TiS2 (titanium(IV) sulfide) (C2/m) was studied in r2SCAN+rVV10, where its bulk modulus equals 28 GPa. Measurements on TiS2 (P-3m1) find a bulk modulus of 45.9 GPa (by x-ray diffraction under pressure).
C2 Cu1 Ni1 Y2 (I4/mmm) was studied in PBEsol, where its volume equals 15.2 Å³/atom.
Al1 F1 S1 (P-6m2) was studied in r2SCAN, where its magnetic moment equals 0.00 μB/atom.
A neutral Ni vacancy in Sc3NiPd2 (P4/mmm) was studied in r2SCAN, where its change of the net moment by a vacancy equals 0.00 μB.